First-principles data

1. ordered CdS0.75Te0.25 (Cm), -1% uniaxial strain along [100]: HSEsol+SOC calculated smallest direct gap 1.162 eV, energy relative to the unstrained cell 0.398 meV/atom, uniaxial stress, positive in tension -0.474 GPa
2. Cd2Be2STe3 (Pmm2), on the lattice of Be2Hg2STe3: HSE06 calculated smallest direct gap 1.911 eV
3. ordered Mg0.8Cd0.2S (R3m): PBE0+SOC calculated smallest direct gap 4.006 eV
4. fluorite-type SrCl2 (Fm-3m), +2.4% biaxial strain in the (111) plane, other dimensions held: GW (G₀W₀@LDA) calculated smallest direct gap 7.762 eV [experimental value: unstrained SrCl2 (Fm-3m): band gap = 7.5 eV]
5. ordered AlP0.75As0.25 (R3m), -0.5% biaxial strain in the (0001) plane: HSE06 calculated smallest direct gap 3.018 eV
6. Ge2STe (Cm), +0.5% biaxial strain in the (001) plane: r²SCAN0 calculated smallest direct gap 1.462 eV
7. K2NaInI4 (P2/m), +1.5% uniaxial strain along [010], other dimensions held: HSE06 calculated smallest direct gap 3.588 eV
8. magnesium gallium selenide (P-42m), on the lattice of MgAl2Se4: r2SCAN calculated smallest direct gap 1.780 eV [experimental value: unstrained MgGa2Se4 (defect chalcopyrite-like, tetragonal, I-4): band gap = 2.96 eV (powder, 300 K, UV-Vis-NIR diffuse reflectance)]
9. intermetallic BaCaSn (P4/nmm): HSE06 calculated smallest direct gap 0.717 eV
10. YInAl2N4 (yttrium indium aluminum nitride) (I-4): HSE06 calculated smallest direct gap 3.448 eV, shear modulus (Hill average) 64.94 GPa, Young's modulus (Hill average) 172.1 GPa, elastic constant C11 239.1 GPa, elastic constant C12 131.5 GPa, elastic constant C13 144.0 GPa
11. SrC2N2Se2 (C2/c): HSE06 calculated smallest direct gap 4.487 eV
12. MgCa2F6 (magnesium calcium fluoride) (P-31m), -3% uniaxial strain along [0001]: PBEsol calculated smallest direct gap 6.698 eV
13. MgSn2S3 (magnesium tin sulfide) (I4/mmm): HSE06 calculated smallest direct gap 1.131 eV
14. YCd2BiO6 (yttrium cadmium bismuth oxide) (R3): evGW0@r²SCAN calculated smallest direct gap 2.942 eV
15. Al3GaB2P6 (P3m1): LDA calculated smallest direct gap 0.835 eV
16. AlInCdSe3Te (P1): HSE06 calculated smallest direct gap 2.132 eV
17. In2Al2As3Sb (Pmm2): evGW0@r²SCAN calculated smallest direct gap 1.225 eV
18. ordered Sn0.3Ge0.1Si0.6 (R3m), +1.12% shear strain between [0001] and [11-20]: HSEsol calculated smallest direct gap 0.485 eV, energy relative to the unstrained cell 0.425 meV/atom, shear stress 0.508 GPa
19. ScTlSnBr6 (P312), -0.75% uniaxial strain along [1-100]: LDA calculated smallest direct gap 2.497 eV
20. zinc blende cadmium(II) selenide, -3% uniaxial strain along [110]: GLLB-SC calculated smallest direct gap 1.241 eV [experimental value: unstrained CdSe (zincblende, F-43m): band gap = 1.7 eV (300 K)]
21. yttrium vanadate (Cmcm): HSE12 calculated smallest direct gap 5.398 eV [experimental value: YVO4 (I41/amd): optical gap = 4.0 eV (absorption edge, approximate)]
22. In4ZnP4Se (R3m): PBEsol calculated smallest direct gap 0.512 eV
23. hafnium trisulphide (P21/m): HSE06+D3 calculated smallest direct gap 1.985 eV [experimental value: HfS3 (monoclinic ZrSe3-type, P21/m): smallest direct gap = 2.3 eV (nanostructure, UV-vis-NIR absorption)]
24. TlKH2I4 (I422): LDA calculated smallest direct gap 2.853 eV